Calculated properties

In the lab, Nb3Co4B7 (Cmcm) shows a volume of 9.40 Å³/atom (diffraction). DFT (PBE) gives Nb$_{3}$Co$_{4}$B$_{7}$ (space group Cmcm, no. 63) a volume of 9 Å³/atom.

In experiments on unstrained Si3N4 (amorphous), the band gap is 5.0 eV (298 K). GFN1-xTB (tight binding) gives β-trisilicon tetranitride (biaxially strained by +1.5% in the (0001) plane) a calculated band gap of 4.5 eV.

DFT-LDA gives BaPbHf$_{2}$O$_{6}$ (space group P4/mmm, no. 123) a formation energy of -3.4 eV/atom.

PBE+D4 predicts that In$_{3}$P$_{2}$As (space group I$\bar{4}$m2, no. 119) has a calculated band gap of 0.2 eV.